Calculations on a freestanding sheet of Br6 Pb1 Zr1 (P312) (3 layers) with DFT-LDA yield a CBM depth below vacuum of 4.54 eV.

With DFT (PBE), we obtain for the (001) surface of ScTaO4 (C2/m) (19.5 Å film) a CBM depth below vacuum of 3.23 eV.

With rev-vdW-DF2, we obtain for a freestanding sheet of Pt1 S2 Se2 Zr1 (Pm) (1 layer) (remark: doubtful) a CBM depth below vacuum of 4.98 eV.

Calculations on a freestanding sheet of In1 S1 (R3m) (2 layers) with PBE+D3(BJ) yield a CBM depth below vacuum of 4.76 eV.

Calculations on the (0001) face of Cu3 In1 O2 (R-3m) (13.0 Å film) with DFT (PBEsol) yield a CBM depth below vacuum of 4.04 eV.

With RPBE+D3, we obtain for the (100) surface of In3P2Sb (Imm2) (8.6 Å film) a CBM depth below vacuum of 3.67 eV.

With DFT (PBE), we obtain for the (001) surface of Al4GeO8 (C2/m) (7.6 Å film) a CBM depth below vacuum of 4.77 eV.

With r2SCAN meta-GGA, we obtain for the (110) face of zinc blende SnC (F-43m) (5.3 Å film, hydrogen-capped) a CBM depth below vacuum of 2.25 eV.

Calculations on the (11-20) face of ordered Mg0.5Cd0.5S (R3m) (6.1 Å film) with HSE06@PBE yield a CBM depth below vacuum of 3.39 eV.

Calculations on the (10-10) face of hexagonal CdTe (12.1 Å film) with DFT (PBE) yield a CBM depth below vacuum of 4.11 eV. When CdTe (cubic, F-43m) is measured, the electron affinity is 4.28 eV.

With DFT (PBEsol), we obtain for the (10-10) face of hexagonal diamond Si (P6_3/mmc) (10.0 Å film, hydrogen-capped) a CBM depth below vacuum of 3.82 eV.

With DFT-LDA, we obtain for the (100) face of C1 Ge1 Si2 (Pmn2_1) (8.4 Å film) a CBM depth below vacuum of 4.66 eV.

With DFT (PBE), we obtain for the (110) face of As1 Li3 (Fm-3m) (6.5 Å film) a CBM depth below vacuum of 3.43 eV.

Calculations on the (10-10) face of wurtzite ZnTe (7.4 Å film) with HSE06@PBE yield a CBM depth below vacuum of 3.04 eV. Experimentally, ZnTe (zincblende, F-43m) has an electron affinity of 3.53 eV (300 K).

With HSE06@PBE, we obtain for the (110) surface of rock-salt SrTe (Fm-3m) (7.0 Å film) a CBM depth below vacuum of 2.49 eV. When SrTe (Fm-3m) is measured, the electron affinity is 2.4 eV (temperature dependence of conductivity and thermionic emission).

With vdW-DF2, we obtain for the (001) face of pseudobrookite-type MgTi2O5 (15.2 Å film) a CBM depth below vacuum of 4.14 eV.